Simulation summary

| compound | symmetry | case | functional | remark | result | observed |
|---|---|---|---|---|---|---|
| ScYO3 | R-3 | - | PBEsol | - | volume 13 Å³/atom | - |
| K2HfF4BrCl | Cm | at 6 GPa | HSE06 | - | computed band gap 6.4 eV | - |
| ZnMg4Se2Te3 | I-4m2 | - | PBEsol | - | electron effective mass 0.16 m_e | - |
| ZrAu2Zn | Fm-3m | - | SOGGA | - | volume 17 Å³/atom | - |
| SrLa2S2F4 | I4/mmm | +0.5% biaxial strain in the (001) plane | r2SCAN | - | volume 18 Å³/atom | - |
| wurtzite magnesium telluride | - | - | mBEEF | - | volume 34 Å³/atom | volume = 32.42 Å³/atom (diffraction) |
| Al3GaP2As2 | Amm2 | -0.8% uniaxial strain parallel to [100] | r2SCAN+D3(BJ) | - | volume 21 Å³/atom | - |
| ZrRhNiGa | F-43m | - | r2SCAN | - | formation energy -0.7 eV/atom | - |
| Al5P2Sb3 | Imm2 | - | r2SCAN | - | lowest optical phonon at the zone centre (negative if imaginary) 63.08 cm⁻¹; mean lattice thermal conductivity at 300 K 30.76 W/(m K); mean lattice thermal conductivity at 300 K with a single isotope of each element 31.37 W/(m K) | - |
| Sc3Zr2TiCo6 | Cmmm | under biaxial strain of +1.2% in the (001) plane | PET-OMat-S (machine-learned potential) | - | volume 16 Å³/atom | - |
| Pb5Se4Te | C2/m | - | HISS+SOC | - | computed smallest direct gap 0.315 eV | - |
| CdHg3Se4 | I-42m | - | r2SCAN | - | lowest optical phonon at the zone centre (negative if imaginary) 17.34 cm⁻¹; mean lattice thermal conductivity at 300 K 0.564 W/(m K); lattice thermal conductivity along the c axis at 300 K 0.550 W/(m K); mean lattice thermal conductivity at 300 K with a single isotope of each element 0.565 W/(m K) | - |
| PdCuGa2 | P4/mmm | - | optB88-vdW | - | density of states within about 0.2 eV of the Fermi level 0.251 states/eV per atom; mean Fermi velocity 9.997 10⁵ m/s | - |
| VPd2Pt | P4/mmm | -1.6% biaxial strain in the (100) plane | r2SCAN+SOC | - | computed band gap 0.0 eV | - |
| C40 tantalum digermanide | - | - | r2SCAN | without LO-TO splitting | highest zone-center phonon 252 cm-1 | - |
| BeZnSeTe | Pmm2 | +2.4% uniaxial strain parallel to [001] | PBEsol | - | volume 22 Å³/atom | - |
| diplatinum silicide | P-62m | - | r2SCAN | without LO-TO splitting | highest zone-center phonon 390 cm-1 | - |
| TiNi2Si2 | I4/mmm | - | PBEsol | - | lowest optical phonon at the zone centre (negative if imaginary) 172.8 cm⁻¹ | - |
| PtNi2Si4 | R-3m | at 9 GPa | MACE-MPA-0 (machine-learned potential) | without LO-TO splitting | highest zone-center phonon 386 cm-1 | - |
| ScAlN2 | C2/m | - | HSE06 | - | computed smallest direct gap 3.603 eV | - |
| LiCuTe | F-43m | - | r2SCAN | - | formation energy -0.6 eV/atom | - |
| bismuth oxyiodide | C2/m | - | r2SCAN+D4 | doubtful: it includes the strain energy of another functional's geometry | formation energy -1.1 eV/atom | - |
| rubidium dichloroiodide | R-3m | - | HSE06 | - | computed band gap 3.2 eV | - |
| CaTiPt2Al | I-4m2 | - | PBEsol | without LO-TO splitting | highest zone-center phonon 333 cm-1 | - |